Computed values

r²SCAN gives K5AuBi2 intermetallic [No. 166] (remark: without LO-TO splitting) a highest phonon wavenumber at q = 0 (without LO–TO splitting) of 143 cm^-1.

GGA-PBEsol gives zinc thioaluminate [No. 111] a lowest q = 0 optical phonon frequency ν_opt (minus sign if imaginary) of 114.0 cm^-1.

LDA predicts that Co2WSi2 [Fmmm] has an atomic volume of 11.9 Å³/atom.

GGA-PBEsol gives manganese cobalt germanide (Mn2CoGe) [No. 216] (uniaxial strain ε = +0.75% along [001]) (remark: doubtful; without LO-TO splitting) a highest phonon wavenumber at q = 0 (without LO–TO splitting) of 268 cm^-1.

GGA-PBEsol predicts that Zr2TiNb6 intermetallic [No. 69] (at 3 gigapascals) has a lowest q = 0 optical phonon frequency ν_opt (minus sign if imaginary) of 98.29 cm^-1.

vdW-DF predicts that cesium copper fluoride (CsCuF5) [No. 71] has an atomic volume of 16.7 Å³/atom.

PBEsol+DMFT predicts that PdRhCo3 intermetallic [No. 65] has a calculated Eg of 0.00 eV.

GGA-PBEsol predicts that Co7Cu intermetallic [No. 225] (remark: doubtful) has a density of states within about 0.2 eV of the Fermi energy of 1.126 states/eV per atom.

GGA-PBEsol predicts that mercury nitride (HgN2) [No. 12] (remark: without LO-TO splitting) has a highest phonon wavenumber at q = 0 (without LO–TO splitting) of 2342 cm^-1.

GGA-PBEsol predicts that AgCu2PSe4 [No. 121] (remark: without LO-TO splitting) has a highest phonon wavenumber at q = 0 (without LO–TO splitting) of 357 cm^-1.

SevenNet-0 (machine-learned potential) gives silver thioarsenate [No. 121] a lowest q = 0 optical phonon frequency ν_opt (minus sign if imaginary) of 16.25 cm^-1.

WC gives NaYRuH6 [F-43m] (-1.6% biaxial strain in the (111) plane) a calculated Eg^dir of 2.517 eV.

MACE-MPA-0 (machine-learned potential) gives silver zinc indium oxide (AgZn3InO5) [No. 1] an atomic volume of 14.0 Å³/atom.

WC predicts that CaCu4In [F-43m] (-1.5% uniaxial strain along [001]) has a density of states within about 0.2 eV of the Fermi energy of 0.481 states/eV per atom.

GGA-PBEsol predicts that WRh2Al [I4/mmm] has a calculated density of 12.28 g cm⁻³, a ⟨dNN⟩ of 2.683 Å, a lattice parameter a of 3.925 Å, a lattice constant c of 7.316 Å and an average distance from the W site to its 12 nearest neighbors of 2.713 Å.

AFQMC predicts that cesium indium telluride (CsInTe) [No. 156] has a cohesive energy per atom of 2.632 eV per atom.

GGA-PBEsol gives lithium iridium selenide (LiIrSe2) [No. 164] (remark: without LO-TO splitting) a highest phonon wavenumber at q = 0 (without LO–TO splitting) of 325 cm^-1.

PET-MAD-S 1.6 (machine-learned potential) predicts that MgScTi intermetallic [No. 107] (remark: without LO-TO splitting) has a highest phonon wavenumber at q = 0 (without LO–TO splitting) of 240 cm^-1.

HSE06+BSE predicts that cesium ytterbium chloride (Cs2YbCl4) [No. 139] (at 4.5 gigapascals) (remark: doubtful: the result may have an error that comes from the set-up or the analysis) has an energy of the first bright exciton of 2.150 eV.

HISS predicts that TaNi5 intermetallic [No. 189] has a density of states within about 0.2 eV of the Fermi energy of 0.486 states/eV per atom.

GGA-PBEsol predicts that La2ScCu intermetallic [No. 99] has a heat of formation of -0.04 eV per atom.

MS-PBEl gives GaSiO3 [No. 162] an atomic volume of 11.8 Å³/atom.

r²SCAN gives Ga3BAsSb2P [No. 6] a calculated Eg of 0.00 eV.

r²SCAN gives HfTaNiSi3 [Amm2] a calculated density of 9.144 g cm⁻³, a ⟨dNN⟩ of 2.515 Å, a lattice parameter a of 3.625 Å, a lattice constant b of 3.720 Å, a lattice constant c of 13.53 Å and an average distance from the Ta site to its 10 nearest neighbors of 2.650 Å.

GGA-PBEsol gives HfTi2SiC4 [No. 156] a Debye temperature from elastic wave velocities of 450.6 K.

r²SCAN gives Mg2Hg2TeSe3 [No. 8] an effective mass of electrons of 0.12 m0.

PET-OMat-S (machine-learned potential) gives RbAlC2O6 [No. 148] (remark: without LO-TO splitting) a highest phonon wavenumber at q = 0 (without LO–TO splitting) of 1408 cm^-1.

r²SCAN predicts that CdHgSTe [No. 8] (+3.6% shear, axes [010] and [001]) (remark: without LO-TO splitting) has a highest phonon wavenumber at q = 0 (without LO–TO splitting) of 272 cm^-1.

PBEsol+DMFT predicts that barium vanadium nickel arsenide (BaVNiAs2) [No. 119] (keeping the BaVNiP2 lattice) has a highest long-lived on-site d-electron moment in the paramagnetic (PM) phase of 0.914 Bohr magnetons, a max. instantaneous d moment of 2.074 Bohr magnetons and a quasiparticle mass enhancement of 1.853.

r2SCAN+rVV10 predicts that HCoO2 [P21] has a calculated density of 4.890 g cm⁻³, a ⟨dNN⟩ of 1.448 Å, a lattice parameter a of 2.830 Å, a lattice constant b of 3.760 Å, a lattice constant c of 6.037 Å and a conventional unit-cell parameter β of 103.5 °. When HCoO2 (NaHF2 type, R-3m) is measured, the density is 4.92 g/cm³ (X-ray density, X-ray powder diffraction).

r²SCAN gives smithsonite (zinc carbonate) (-1% isotropic strain within the (11-20) plane) (remark: without LO-TO splitting) a highest phonon wavenumber at q = 0 (without LO–TO splitting) of 1426 cm^-1. In the lab, unstrained ZnCO3 (R-3c) shows a highest zone-centre phonon of 1408 cm⁻¹ (powder, Raman).

GGA-PBEsol gives scandium indium oxide (ScIn3O6) [No. 187] a c13 of 96.89 GPa, a c33 of 232.0 GPa, a c44 of 59.51 GPa, a Hill-averaged Poisson ratio of 0.347, a longitudinal sound velocity vl (polycrystalline) of 6.175 km/s and a transverse acoustic velocity vT in polycrystalline form of 2.988 km/s.